Task: estimate the GGA-PBE result for monoclinic AlTaO4 (aluminum orthotantalate) (C2, no. 5).
Answer: enthalpy of formation -2.88 eV/atom

Task: estimate the GGA-PBE result for orthorhombic terbium rhodium platinum germanide TbRhPtGe (Pna2_1, no. 33) (remark: 4f moments left out).
Answer: magnetization M 0.00 Bohr magnetons per atom

Task: estimate the r²SCAN result for trigonal intermetallic ScMgIn (10-13) (P3m1, no. 156).
Answer: surface energy σ 1.09 J/m2

Task: estimate the GGA-PBE result for orthorhombic intermetallic Sc2Ir (Fddd, no. 70).
Answer: theoretical density 7.70 g/cm3, energy relative to the most stable decomposition products 29 meV atom⁻¹, cohesive energy of the solid 5.94 eV/atom and Fermi-level density of states 1.09 per eV per atom

Q: What does r2SCAN+D4 give for P4O9 (R-3)?
A: The theoretical density is 2.60 g/cm3 and the energy relative to the most stable decomposition products is 61 meV atom⁻¹.

Task: estimate the r²SCAN result for W2NiB2 (I4/mmm).
Answer: enthalpy of formation -0.12 eV/atom

Measurements on Cr2F5 (C2/c) find an ordered moment of 2.66 μB (for Cr, 2 K, neutron powder diffraction).
Task: estimate the r2SCAN+rVV10 result for Cr2F5 (C2/c).
Answer: maximum local moment m_max 3.02 μB, magnetization 0.00 T and energy of the lowest non-ferromagnetic order relative to the ferromagnetic state -10 meV per magnetic atom

Task: estimate the r2SCAN+D4 result for B19 MoPt.
Answer: V/N 15.0 Å³/atom

Task: estimate the GGA-PBE result for tetragonal NbSiO4 (I4_1/amd, no. 141).
Answer: calculated direct band gap 0.67 eV

In experiments on YBr3 (R-3), the formation enthalpy is -845.6 kJ/mol (298 K, solution calorimetry in 4 N HX).
Task: estimate the r2SCAN+D4 result for orthorhombic YBr3 (yttrium tribromide) (Fddd, no. 70).
Answer: enthalpy of formation -2.15 eV/atom

Task: estimate the r2SCAN+U result for triclinic Ba3Mo2O2(PO4)4 (P-1, no. 2) (remark: the magnetic order is undecided).
Answer: maximum local moment m_max 0.44 μB and magnetization 0.06 T

Task: estimate the r2SCANh result for monoclinic lithium barium niobium nitride Li3Ba2NbN4 (C2/c, no. 15).
Answer: calculated direct band gap 3.57 eV, theoretical density 4.82 g/cm3 and energy relative to the most stable decomposition products 2 meV atom⁻¹

Task: estimate the GGA-PBE result for tetragonal BaWSiN4 (I-4, no. 82).
Answer: theoretical density 5.25 g/cm3, energy relative to the most stable decomposition products -19 meV atom⁻¹ and cohesive energy of the solid 5.99 eV/atom

Task: estimate the r²SCAN result for LaAgBiSb (P4/nmm).
Answer: shear modulus G 32 GPa and tensile modulus 83 GPa

Q: What does PBEsol against the same mixture give for NaGaTi2O6 (Amm2) (compare: mixture)?
A: The energy above the competing phase assemblage at the GGA-PBEsol level is 43 meV atom⁻¹.

Q: What does r²SCAN give for cubic barium scandium iridium oxide Ba2ScIrO6 (Fm-3m, no. 225)?
A: The O2 release energy is 4.26 eV per molecule and the mass loss as O2 in the first decomposition step is 4.4 %.

Task: estimate the r2SCAN fit to orders, Monte Carlo result for orthorhombic manganese iron selenide MnFe2Se4 (I222, no. 23) (transition: Néel).
Answer: Néel temperature from energy mapping 642 K

Task: estimate the HSE result for tetragonal Cd2SnGeAs4 (I-4, no. 82).
Answer: calculated energy gap 0.41 eV

Task: estimate the r²SCAN result for orthorhombic Mn2OCl2 (Fdd2, no. 43).
Answer: enthalpy of formation -1.67 eV/atom

Task: estimate the r²SCAN result for hexagonal sodium molybdenum selenide NaMo3Se3 (P6_3/m, no. 176).
Answer: V/N 21.4 Å³/atom

Task: estimate the r²SCAN result for triclinic RbBaFe2O3N (P-1, no. 2).
Answer: maximum local moment m_max 3.22 μB, magnetization 0.00 T and energy of the lowest non-ferromagnetic order relative to the ferromagnetic state -588 meV per magnetic atom

Q: What does r2SCAN with spin-orbit coupling give for LiCaBi (P4/nmm)?
A: The E_inv (r2SCAN, negative for inverted bands) is 0.75 eV.

Q: What does r²SCAN give for orthorhombic tungsten chromium silicide WCrSi (Cmcm, no. 63)?
A: The enthalpy of formation is -0.17 eV/atom.

Task: estimate the r²SCAN result for tetragonal LiGaS2 (lithium gallium disulfide) (I-42d, no. 122).
Answer: enthalpy of formation -1.20 eV/atom